Simulation summary

CoNiF4 (Cmmm), +1.2% shear strain between [001] and [010] | optB88-vdW | magnetic moment 0.17 μB/atom
Ni$_{3}$Cd$_{4}$Sn$_{3}$ (Im$\bar{3}$m) | DFT-PBE | magnetic moment 0.00 μB/atom
MnSn$_{2}$ (I4/mcm), biaxially strained by -2.25% in the (100) plane | LAK | magnetic moment 0.84 μB/atom
TiMoN$_{2}$ (P$\bar{3}$m1) | DFT-PBEsol | magnetic moment 0.08 μB/atom
Co$_{5}$NiGe$_{3}$Si$_{3}$ (Imm2) | DFT (LDA) | magnetic moment 0.12 μB/atom
PbRu2SnO6 (P4/mmm) | DFT-r2SCAN | magnetic moment 0.41 μB/atom
NiPt (R$\bar{3}$m) | revPBE | magnetic moment 0.53 μB/atom; vs observed: Ni0.5Pt0.5 (alloy, Fm-3m): saturation moment per atom = 0.22 μB (average moment per atom)
V$_{3}$Co$_{2}$NiSi$_{3}$ (P3m1) | DFT-r2SCAN | magnetic moment 0.11 μB/atom
PdNi$_{3}$ (P4/mmm), uniaxial strain ∥ [110]: -3.6% | AM05 | magnetic moment 0.55 μB/atom; vs observed: unstrained Ni0.75Pd0.25 (alloy, Fm-3m): saturation moment per atom = 0.59 μB
Sr$_{3}$Mn$_{2}$O$_{5}$Br$_{2}$ (I4/mmm) | DFT-PBEsol | magnetic moment 0.67 μB/atom
Fe3Pt4Ni5 (Amm2), +4.5% biaxial strain in the (010) plane | DFT-PBEsol | magnetic moment 1.18 μB/atom
MoReS2Se2 (P3m1) | DFT (LDA) | magnetic moment 0.00 μB/atom